compound  space group  case  experimental value  method  magnetization M [Bohr magnetons per atom]
NaFeSn2O6  C2/c, no. 15  ferromagnetic  -  PW91+U  0.50
Li2Fe2PAs  P4mm, no. 99  ferromagnetic  -  LAK  0.76
ZrV3O8  C2/m, no. 12  uniaxial strain ε = -3% along [010]  -  PBE  0.25
Ti2MoFe  P2/m  +2% uniaxial strain along [001], other dimensions held  -  PBE  0.12
TbLaTe6  -  free-standing 2D crystal, strained +0.8% along both in-plane axes  -  r2SCAN  0.75
Fe2Co3Ni3  P-4m2, no. 115  -  -  PBE  1.51
TaCo2  Fd-3m, no. 227  (111) plane strained biaxially by +0.5%  -  r2SCAN  1.00
Ge2VSbTe5  P3m1, no. 156  (0001) plane strained biaxially by +0.8%  -  LDA  0.23
Sr4Ni2O7  Cmce, no. 64  -  -  r2SCAN  0.15
NaFeF3 (sodium iron trifluoride)  Cmcm, no. 63  AFM stacking of FM (001) layers  -  PW91  0.00
cadmium chromium sulfide thiospinel  -  (001) plane strained biaxially by -1%  unstrained CdCr2S4 (spinel, Fd-3m): saturation moment per atom = 0.843 μB  PBE  0.86
MnFeCo3Pt3  P4mm, no. 99  -  -  PBE  1.40
LiV7O12  C2/m, no. 12  -  -  r2SCAN  0.03
beta-FeB  Pnma  -  saturation moment per atom = 0.55 μB (beta-FeB type, 4 K, magnetometry)  PBEsol  0.56
MoReSe4  P-6m2  -  -  rev-vdW-DF2  0.06
Fe3Co2Pt  P2/m, no. 10  (001) plane strained biaxially by +1.5%  -  PBEsol  1.99
FeNi3  Pm-3m, no. 221  same cell size and shape as FePd3  unstrained FeNi3 (alloy, Fm-3m): saturation moment per atom = 1.226 μB (2 K, SQUID)  PBEsol  1.30
CdNi3O4  C2/m, no. 12  +1.5% [100]/[001] shear strain  -  PBE  0.00
HfTi2TaO8  Pm, no. 6  same cell size and shape as HfTi2VO8  -  PBEsol  0.06
Ag4V3CoO8  C2/m, no. 12  -  -  r2SCAN  0.50
MnNiCl2I2  Cm, no. 8  uniaxial strain ε = +2.4% along [001]  -  rev-vdW-DF2  1.16
Sc4MnRu6Ge6  Im-3m  -  -  PBE  0.16
P2FeGaO6  R3m  -  -  PBEsol  0.50
RuCoH3  Cmcm, no. 63  -  -  revPBE  0.44